First-principles data

formula	space group	system	theory	average volume per atom [Å³ per atom]	expt.
Sc4AuCu2Ga	R-3m	-	r2SCAN	18.1	-
Cu4HfYZr6	I4mm	-	r²SCAN+SOC	19.7	-
C16H4Br4N4	P-1	-	rVV10	13.3	-
GeNb7	I4/mmm	-	PBEsol	17.1	-
AgS8Sc5	F-43m	-1% biaxial strain in the (111) plane	SevenNet-l3i5 (machine-learned potential)	22.1	-
CuSr	Pm-3m	-	vdW-DF-cx	24.8	-
FeIrPt6	I4/mmm	+2% biaxial strain in the (001) plane	rMS-RPBEl	14.8	-
Sb4SSe3Te2	R3m	-	PET-OMAD-S+D3(BJ) (machine-learned potential)	25.9	-
CrN4Ta4W3	I4mm	-	MACE-MPA-0 (machine-learned potential)	12.1	-
L12 Pd3V	-	-	r2SCAN	14.6	Pd3V (I4/mmm): volume 14.34 Å³/atom (diffraction)
C7HfNb3Ta3	R3m	-	r2SCAN	11.4	-
HfMnSe4	C2/m	-	r²SCAN+rVV10	23.3	-
Na4HgP2	R-3m	-	PET-OMat-S+D3(BJ) (machine-learned potential)	25.1	volume 26.32 Å³/atom (diffraction)
Pt3Cd7	Im-3m	-	PBEsol	20.5	-
CaLuMg6	P-6m2	-	PBEsol	24.8	-
RbMgCrCl6	P312	no spin	r2SCAN	27.8	-
In2ZnZr3	P4/mmm	-	PBEsol	20.1	-
Ba2CoO2S2Zn	P3m1	+3.6% biaxial strain in the (0001) plane	PBEsol	21.0	-
GaAlN2	P63mc	-	rev-vdW-DF2	10.7	-
CuHg2InS4	Cm	-1.2% biaxial strain in the (100) plane	PBEsol	22.7	-
TiIr2Al	Fm-3m	-	GAM	14.3	-
Ag3AsSe3	R3c	-	r2SCAN	23.9	volume 23.06 Å³/atom (diffraction)
NiAl4	I4/m	-	PET-OMat-S (machine-learned potential)	14.6	-
GeO3Ti	P4mm	at 8 GPa	SCAN	11.4	-